Simulation summary

Within rev-vdW-DF2, Ba2Au4AlGaGe2 (C222) is found to have an E_f of -0.6 eV atom⁻¹. Within GGA-PBEsol, orthorhombic WMo2Mn6 (Fmmm) (remark: doubtful: the cell and its end members may not have kept one structure) is found to have an energy of mixing ΔE_mix (reference states: Mn2Mo and Mn2W, both in space group I4/mmm) of 1.142 meV per atom. tetragonal PbHf3Ba4O12 (P4/mmm) was studied in r²SCAN, where its E_f equals -3.2 eV atom⁻¹. Within GGA-PBEsol, tetragonal Al3Pt2Ru (P4/mmm) is found to have a theoretical VBM–CBM gap of 0.0 eV. cubic CuRu7 (Fm-3m) was studied in r²SCAN, where its electrical resistivity at 300 K equals 28 micro-ohm cm. fergusonite NbLuO4 (C2/c) was studied in SevenNet-l3i5 (machine-learned potential), where its E_f equals -3.1 eV atom⁻¹. Within HSE, orthorhombic NiBaO2 (Cmcm) is found to have a length of lattice vector a of 5.753 Å, a b lattice parameter of 9.140 Å, a unit-cell parameter c of 4.792 Å, a ρ_calc of 6.011 g/cc, a ⟨dNN⟩ of 2.075 Å and a smallest first-neighbour distance of nickel of 1.874 Å. In the lab, it shows a = 5.73, b = 9.2, c = 4.73 Å (diffraction, on the paper's own axes). Within r²SCAN, tetragonal NiPt2Hf (P4/mmm) is found to have an in-plane ρ0 × λ (⊥ c) of 65.70 10⁻¹⁶ Ω m² and a bulk resistivity × MFP, c direction of 57.98 10⁻¹⁶ Ω m². Within Tersoff (force field), wurtzite BeO (P6_3mc) (ε_[0001] = -0.75%, uniaxial) is found to have a mean atomic volume of 7 Å³/atom. When unstrained BeO (P63mc) is measured, the volume is 6.90 Å³/atom (diffraction). Within r2SCAN+D3(BJ), monoclinic GaSeI (C2/m) is found to have an average electron effective mass of 0.39 mₑ. monoclinic Ta2MnO6 (C2/m) (with the lattice vectors of MnV2O6) was studied in GGA-PBEsol, where its lowest optical-branch frequency at the BZ center (negative for an imaginary mode) equals 84.28 cm^-1. tetragonal CsFrAt2 (P4/mmm) was studied in r²SCAN, where its E_f equals -1.8 eV atom⁻¹.